Task: estimate the LDA result for hexagonal Pd$_{2}$Ge (No. 189).
Answer: volume 14 Å³ per atom

Task: estimate the mBEEF result for cubic H1 K1 Pd2 (No. 227).
Answer: volume 17 Å³ per atom

Q: What does HSE06 give for Mg6IrAg2 (P-3m1)?
A: The volume is 19 Å³ per atom.

Q: What does LDA give for orthorhombic O8 Sn3 Zr1 (No. 71)?
A: The volume is 12 Å³ per atom.

Q: What does r2SCAN give for cubic Ag2 Ca1 In1 (No. 225)?
A: The volume is 21 Å³ per atom.

Q: What does OFR2 give for monoclinic C6 Ge1 Si3 (No. 8) (biaxial ε$_{∥}$ = -0.75%, (100) plane)?
A: The volume is 10 Å³ per atom.

Task: estimate the r2SCAN result for Hf2MoPd (P4/mmm).
Answer: volume 18 Å³ per atom

Q: What does HSE06 give for cubic F6 In1 Ta1 (No. 225)?
A: The volume is 27 Å³ per atom.

Task: estimate the GFN1-xTB (tight binding) result for monoclinic Si3 Sn1 (No. 10).
Answer: volume 24 Å³ per atom

Q: What does revTPSS give for tetragonal Hf1 O4 Sn1 (No. 119)?
A: The volume is 14 Å³ per atom.

Q: What does PBEsol give for cubic Cu1 Ge1 Zn1 (No. 216)?
A: The volume is 15 Å³ per atom.

Task: estimate the AM05 result for orthorhombic Ba1 O3 Pb2 (No. 71).
Answer: volume 19 Å³ per atom

Task: estimate the HSE06 result for monoclinic Ge1 Si1 Ta10 (No. 12).
Answer: volume 17 Å³ per atom

Q: What does r2SCAN give for orthorhombic Nb2 P4 Ta1 W1 (No. 42)?
A: The volume is 16 Å³ per atom.

As measured, VSe (P63/mmc) has a volume of 16.59 Å³/atom (diffraction).
Task: estimate the PBEsol result for VSe (P63/mmc) (remark: not the ground state).
Answer: volume 17 Å³ per atom

Task: estimate the SCAN+rVV10 result for rhombohedral Hf1 O3 Zn1 (No. 148) (remark: doubtful: the cell isn't fully relaxed).
Answer: volume 11 Å³ per atom

Task: estimate the r2SCAN result for tetragonal Ag4 Si1 (No. 121).
Answer: volume 18 Å³ per atom

Task: estimate the LDA result for cubic Ga1 Mg1 Pd1 Rh1 (No. 216).
Answer: volume 14 Å³ per atom

Q: What does PET-OMat-S (machine-learned potential) give for Si2GeSn (P3m1) (at 1.5 GPa)?
A: The volume is 24 Å³ per atom.

Q: What does PBEsol give for Sc3AlN4 (Cmmm) (-1% biaxial strain in the (001) plane)?
A: The volume is 10 Å³ per atom.

Task: estimate the PBEsol+U result for tetragonal Ag1 Al1 Ga2 La1 (No. 119).
Answer: volume 20 Å³ per atom

Q: What does PBEsol give for Nb2Ge (P4/nmm)?
A: The volume is 17 Å³ per atom.

Task: estimate the HSE06 result for rhombohedral In1 Pd2 Sr1 (No. 166).
Answer: volume 24 Å³ per atom

As measured, unstrained Cu2GeSe3 (Cc) has a volume of 21.48 Å³/atom (293 K, diffraction).
Task: estimate the PBEsol result for orthorhombic copper germanium selenide (No. 44) (biaxial ε$_{∥}$ = -0.5%, (001) plane).
Answer: volume 21 Å³ per atom